How well do first-principles methods describe rhombohedral LaOF (R-3m)?

Lattice constant c: calculated: GGA-PBE 20.35 Å; r²SCAN 20.22 Å; GGA-PBEsol 20.05 Å; rVV10 20.34 Å | expt.: 20.038 Å (γ); 20.211 Å (powder X-ray diffraction); 20.21 Å
Lattice constant a: calculated: rVV10 4.076 Å; GGA-PBEsol 4.011 Å; GGA-PBE 4.062 Å; r²SCAN 4.049 Å | expt.: 4.06 Å
Formation energy: calculated: r²SCAN -4.158 eV/atom; r²SCAN+rVV10 -4.202 eV/atom; optB86b-vdW -3.919 eV/atom; HSE -4.006 eV/atom; GGA-PBE -3.84 eV/atom; HSE06+D3 -4.06 eV/atom; BLYP -4.108 eV/atom; WC -4.007 eV/atom; PBEsol+D3(BJ) -3.998 eV/atom; vdW-DF3-opt2 -4.044 eV/atom; GGA-PBEsol -3.902 eV/atom; SevenNet-0 (machine-learned potential) -3.885 eV/atom | expt.: -1211 kJ/mol, or -4.184 eV/atom (formation enthalpy, powder, 298 K, oxide melt drop solution calorimetry)